{"compound": "CsCdCl₂Br", "space_group": "P4/mmm, tetragonal", "method": "DFT-HSE06", "calculated bandgap [eV]": 2.5}
{"compound": "SiS2", "space_group": "P6322", "method": "DFT-HSE06", "average electron effective mass [m_0]": 0.45}
{"compound": "SrOsF₆", "space_group": "R3̄m, rhombohedral", "method": "SCAN+rVV10", "max. atomic spin moment ms [μB]": 1.613}
{"compound": "NaAlSe₂", "space_group": "I4̄2d, tetragonal", "method": "DFT-r2SCAN", "average electron effective mass [m_0]": 0.24}
{"compound": "bismuthinite (bismuth(III) sulfide)", "system": "+1.5% isotropic strain within the (100) plane", "method": "r2SCAN+D3(BJ)", "remark": "doubtful: the result may have an error that comes from the set-up or the analysis", "average electron effective mass [m_0]": 0.55, "experimental value": "Bi2S3 (Pnma): electron mass = 0.76 m_e (polycrystal, 3.4e+19 carriers per cm³, 295 K)"}
{"compound": "TaNb6", "space_group": "I4/mmm", "method": "HISS", "mean atomic volume [Å³ per atom]": 18}
{"compound": "TiSn₂TaSe₃S₅", "space_group": "Pm, monoclinic", "method": "MS-PBEl", "density of states within about 0.4 eV of the Fermi energy [states/eV per atom]": 0.228}
{"compound": "MoTe2", "space_group": "P21/m", "system": "at 1 GPa", "method": "r2SCAN+D3(BJ)", "density of states within about 0.4 eV of the Fermi energy [states/eV per atom]": 0.330}
{"compound": "LaMnPtGe₂", "space_group": "I4̄m2, tetragonal", "system": "-1% isotropic strain within the (001) plane", "method": "DFT-r2SCAN", "mean atomic volume [Å³ per atom]": 19}
{"compound": "magnesium phosphide", "space_group": "C2/m, monoclinic", "system": "-2.4% isotropic strain within the (001) plane", "method": "mBEEF", "mean atomic volume [Å³ per atom]": 19, "experimental value": "unstrained Mg3P2 (Pn-3m): volume = 20.75 Å³/atom (diffraction)"}
{"compound": "KNaZn₃O₄", "space_group": "Cm, monoclinic", "system": "+2.25% isotropic strain within the (001) plane", "method": "DFT-r2SCAN", "mean atomic volume [Å³ per atom]": 14}
{"compound": "Ga4Al3As7", "space_group": "C2", "system": "C2 order with 62% unlike pairs", "method": "DFT (LDA)", "ΔEf [eV/atom]": -0.4}
{"compound": "LaYAl₂O₆", "space_group": "Imm2, orthorhombic", "method": "HSE06@PBE", "calculated Eg^dir [eV]": 6.008}
{"compound": "TiFe₄Zn", "space_group": "F4̄3m, cubic", "system": "+0.8% isotropic strain within the (110) plane", "method": "PET-OMat-S (machine-learned potential)", "mean atomic volume [Å³ per atom]": 13}
{"compound": "Cr₂S₃Se", "space_group": "P3m1, trigonal", "method": "rev-vdW-DF2", "remark": "doubtful: the gap is so narrow that the bands may be inverted", "average electron effective mass [m_0]": 1.28}
{"compound": "Ag₃CuSe₂", "space_group": "R3̄m, rhombohedral", "method": "DFT-PBEsol", "mean atomic volume [Å³ per atom]": 27}